Simulation summary

r2SCAN+U run on titanium vanadium oxide (Ti₂VO₅) (space group Cc, No. 9) finished: net magnetic moment μ = 0.0 Bohr magnetons per atom
the learned potential PET-MAD, at its own relaxed structure and not DFT's run on Sr-Al compound SrAl (space group P4/nmm, No. 129) finished: mean atomic volume of the MLFF-optimized structure = 33.37 Å³ per atom, MLFF-predicted E_form after MLFF relaxation = -0.195 eV atom⁻¹, machine-learned force field energy above the hull of competing phases at MLFF-optimised geometries = 68 meV atom⁻¹
DFT (r2SCAN) run on Li-Nb-V-In compound LiNb₃V₈In₄ (space group Pm3̄m, No. 221) finished: mean atomic volume = 17 Å³ per atom
G0W0 with spin-orbit coupling run on ZrGeO4 (space group I41/a) finished: calculated bandgap energy = 6.3 eV
hybrid DFT (HSE06) run on MnGeO₄ (space group P2/c, No. 13) finished: calculated minimum vertical gap between the valence and conduction bands = 3.05 eV
DFT (r2SCAN) run on GdSc3O6 (space group P21/c) finished: formation enthalpy = -3.8 eV atom⁻¹
DFT (r2SCAN) run on zinc palladium fluoride (ZnPdF₆) (space group R3̄, No. 148), (011̄5) face finished: surface energy γ = 0.6 J/m²
r2SCAN+U+rVV10 run on Ca3Co2O5Br2 (space group Imm2) finished: formation enthalpy = -2.2 eV atom⁻¹
r2SCAN+rVV10 run on AgInSn2As4 (space group I-4), (100) surface finished: surface energy γ = 0.7 J/m²
DFT (r2SCAN) run on thallium molybdenum selenide (Tl₂MoSe₄) (space group C2, No. 5) finished: density = 6.80 g/cm³, energy above the convex hull of competing phases = 32 meV atom⁻¹, E_coh = 3.35 eV atom⁻¹
DFT (PBEsol) run on YCoC (space group P42/mmc) finished: bulk modulus = 151 GPa
r2SCAN+rVV10 run on neodymium titanium telluride (NdTiTe₃) (space group Cmcm, No. 63) finished: mean atomic volume = 29 Å³ per atom
r2SCAN+U run on barium molybdenum rhenium oxide (Ba₄Mo₂ReO₁₂) (space group R3̄m, No. 166) finished: net magnetic moment μ = 0.0 Bohr magnetons per atom
DFT (PBEsol) run on platinum aluminum silicide (Pt₂Al₃Si) (space group Pn3̄m, No. 224) finished: mean atomic volume = 17 Å³ per atom
DFT (r2SCAN) run on iron aluminum germanide (Fe₂Al₅Ge₃) (space group R3̄m, No. 166) finished: largest local moment = 1.38 μB, spontaneous magnetization = 0.00 T, abs(P(EF)) = 0.00 %, energy advantage of parallel spin alignment over the best alternative arrangement = -84 meV per magnetic atom
r2SCAN+rVV10 run on Mg₅CBi₂ (space group C2/m, No. 12) finished: density = 5.49 g/cm³, energy above the convex hull of competing phases = 38 meV atom⁻¹, E_coh = 2.89 eV atom⁻¹
DFT (r2SCAN) run on zinc gallium germanide (Zn₂Ga₃Ge₅) (space group P2/c, No. 13) finished: calculated bandgap energy = 0.0 eV
DFT (r2SCAN) run on calcium iron nitride (CaFe₄N₄) (space group I4/m, No. 87) finished: largest local moment = 3.05 μB, spontaneous magnetization = 0.00 T, energy advantage of parallel spin alignment over the best alternative arrangement = -331.1 meV per magnetic atom
hybrid DFT (HSE06) run on titanium technetium oxide (TiTcO₄) (space group C2/m, No. 12) finished: calculated bandgap energy = 1.8 eV
r2SCAN+U run on manganese iron scandium oxide (MnFeSc₂O₆) (space group Cm, No. 8) (remark: the magnetic order is undecided) finished: net magnetic moment μ = 0.2 Bohr magnetons per atom
r2SCAN+U run on Zn3VO5 (space group P21) (remark: the magnetic order is undecided) finished: net magnetic moment μ = 0.1 Bohr magnetons per atom
DFT (r2SCAN) run on magnesium orthosilicate (space group P4̄2₁m, No. 113) finished: mean atomic volume = 13 Å³ per atom [expt.: Mg2SiO4 (Pnma): volume 10.37 Å³/atom (295 K, diffraction)]
DFT (r2SCAN) run on aluminum fluoride (space group Pnma, No. 62) finished: electronic dielectric permittivity εel (r2SCAN meta-GGA) = 2.07
DFT (r2SCAN) run on K₃BaBi₄MnFe₇O₂₀ (space group Pmm2, No. 25) finished: mean atomic volume = 13 Å³ per atom